MS-B86bl predicts that SiSn (P-4m2) has an electronic density of states near the Fermi level (within about 0.2 eV) of 0.027 states/eV per atom. PBEsol gives orthorhombic Ni2Au2Sn3 (Amm2) a lowest Γ-point phonon frequency excluding acoustic modes (imaginary reported as negative) of 18.62 cm-1. r2SCAN+D4 predicts that triclinic C8H26Al2N4 (P-1) (under 4.5 GPa) (remark: doubtful) has a reciprocal of the direction-averaged inverse hole effective mass of 3.313 m0. PET-OMAD-S (machine-learned potential) predicts that orthorhombic ordered In0.5Al1.5NSb (Cmm2) has a lowest Γ-point phonon frequency excluding acoustic modes (imaginary reported as negative) of 66.20 cm-1. PBEsol gives In2ZnN (Cmcm) (+1.5% uniaxial strain along [100]) an electronic density of states near the Fermi level (within about 0.2 eV) of 0.214 states/eV per atom, an E(ε) − E(0) of 1.370 meV atom⁻¹ and a uniaxial stress (+ tensile, − compressive) of 1.932 GPa. PBEsol gives tetragonal TiMo5Ge2 (P-4m2) a computed E_g of 0.00 eV. PBEsol predicts that rhombohedral CsBrF6 (R-3m) (uniaxial strain ∥ [0001]: -1.5%) has an average volume per atom of 19.1 Å³/atom. Measurements on unstrained CsBrF6 (R-3) find a volume of 17.48 Å³/atom (diffraction). AM05 gives cubic Cd3SnO (Pm-3m) an electronic density of states near the Fermi level (within about 0.2 eV) of 0.396 states/eV per atom. SevenNet-0 (machine-learned potential) gives tetragonal Mn2Cu9Sb (P4/mmm) a B_0 of 99 GPa. HSE12s predicts that C16H4Cl4N4 (P-1) (at 1 GPa) has a computed lowest direct bandgap of 2.283 eV. SCAN gives rhombohedral Zr2Ti5C3N4 (R3m) a computed E_g of 0.00 eV. r2SCAN+D4 predicts that C8H18As2O4 (C2/m) (at 2 GPa) has an average electron effective mass of 3.01 m0. PBEsol gives cubic VMnFeGa (P-43m) a ΔE_f of -0.30 eV per atom. BEEF-vdW gives monoclinic ordered Ge0.5Si2.5C (Pm) (remark: doubtful: it includes the strain energy of another functional's geometry) a ΔE_f of 0.35 eV per atom. HSE06@PBE predicts that HfSn4Se10 (P-3m1) (+0.5% biaxial strain in the (0001) plane) has a computed E_g of 1.21 eV. r2SCAN gives rhombohedral TiMoCN (R3m) (using the ZrMoCN cell parameters) a nearest-neighbor distance averaged over all atoms of 2.205 Å and an average distance from the Ti site to its 6 nearest neighbors of 2.228 Å.